PBE0 gives Zn4Sn3MoP16O48 (P1) a theoretical band gap of 4.36 eV. r2SCAN gives the (11-20) surface of Ca2RhZn6 (R-3m) a surface energy of 0.93 J/m2. HSE06 predicts that beta-O4Tl3V has an energy of formation of -1.54 eV/atom. GW (G₀W₀@r2SCAN) gives Ga2SiTe (I-42d) (start: r²SCAN) a theoretical band gap of 1.57 eV. r2SCAN+rVV10 gives monoclinic O4PbSe(011) surface a surface energy of 0.41 J/m2. r2SCAN predicts that yttrium nickel boride (Y2Ni21B6) (Fm-3m) has a net moment of 0.03 μB/atom. G0W0 with spin-orbit coupling gives lead selenide (PbSe) (Cmcm) a theoretical band gap of 0.99 eV. When PbSe (Fm-3m) is measured, the band gap is 0.26 eV (295 K, optical absorption edge). r2SCAN gives intermetallic YZrRu2(103) surface (P4/mmm) a surface energy of 2.10 J/m2. r2SCAN gives intermetallic RhPt2 (I4/mmm) a bulk modulus of 251 GPa. r2SCAN gives silver chromium hafnium sulfide (AgCrHfS4) (Imma) a net moment of 0.00 μB/atom. r2SCAN predicts that Mg2TeO5 (Cmcm) has a bulk modulus of 132 GPa. r2SCAN gives Al5C3N(21-30) surface (P6_3mc) a surface energy of 1.84 J/m2. r2SCAN predicts that the (110) surface of TiOsGe (Ima2) (remark: on the Ti2Os side of (110), next to Ti) has a barrier to splitting adsorbed H2O in r2SCAN of 0.07 eV and a transition-state energy for splitting H2O in r2SCAN of -1.006 eV. r2SCAN gives intermetallic KBaIr (P-3m1) a largest atomic moment of 0.48 μB, a magnetisation of 0.00 T, a size of the spin polarisation at Fermi level of 0.00 % and a lead of parallel spins over the best other order of -5 meV per magnetic atom. RPBE predicts that the (130) surface of titanium gallium nitride (Ti4GaN2) (Cmcm) has an adsorption energy of O by RPBE of -2.39 eV. r2SCAN predicts that intermetallic Ta8Zn (I4/mmm) has an energy of formation of 0.01 eV/atom. r2SCAN gives cadmium indium fluoride (CdInF5) (C2/c) an energy of formation of -2.63 eV/atom. HSE06 gives terbium phosphide (TbP5) (P2_1/m) (remark: 4f levels left out) a theoretical band gap of 0.63 eV. r2SCAN+rVV10 predicts that HfZr3BN3 (Pm-3m) has a shear modulus of 166 GPa and a Young's modulus of 405 GPa. HSE06, on the structure from r2SCAN+U, of the electrons alone, at long wavelengths gives magnesium nickel oxide (MgNi4O8) (R-3m) a birefringence of 1.106 and a refractive index of 2.570. band alignment in G0W0 (on r2SCAN's bands) gives the (001) surface of rubicline (AlO8RbSi3) an ionisation energy by G0W0 of 9.37 eV and an electron affinity by G0W0 of 0.70 eV. r2SCAN, Reuss's bound at 300 K gives tetragonal Ge3Nb5 a Reuss bulk modulus at 300 K by r2SCAN of 182.6 GPa. r2SCAN+rVV10 gives B2BaO6Pb (R-3) a density of 5.66 g/cm³, an energy above competing phases of 9 meV/atom and a cohesive energy of 5.87 eV/atom. r2SCAN+rVV10 predicts that lanthanum nitride (La3N2) (P-3m1) has a theoretical band gap of 0.00 eV. PBEsol predicts that nickel palladium silicide (NiPdSi2) (P2_1/m) has a density of 6.95 g/cm³, an energy above competing phases of 15 meV/atom and a states at Fermi level of 0.33 per eV per atom. the study of adsorption in HSE06+D4 (starting from r2SCAN+rVV10's structures) gives the (0001) surface of magnesium beryllium phosphide (MgBe2P2) (P-3m1) an adsorption energy of CO by HSE06+D4 of -0.97 eV. r2SCAN predicts that BCs3P2(010) surface (C2/c) has a surface energy of 0.20 J/m2. r2SCAN+rVV10 gives barium indium phosphide (BaIn2P2) (P2_1/m) an energy of formation of -0.77 eV/atom. r2SCAN predicts that the (10-11) surface of calcium aluminum germanide (Ca2Al3Ge) (R-3m) has a surface energy of 0.99 J/m2. r2SCAN+rVV10 predicts that Bi4Te5S (Cm) has a net moment of 0.00 μB/atom. HSE06 gives calcium cadmium arsenide (Ca2CdAs2) (Cmc2_1) a theoretical least direct gap of 1.62 eV and a theoretical band gap with spin-orbit coupling of 1.54 eV. Measurements on Ca2CdAs2 (Cmc21) find a band gap of 1.0 eV (UV/vis absorption). r2SCAN gives interstitial magnesium in CSiTi2 MAX phase a voltage for one added Mg atom of -1.16 V, a volume that one added Mg atom takes up of 17.3 Å³ and a change of the cell's net moment with one Mg atom added of 0.00 μB.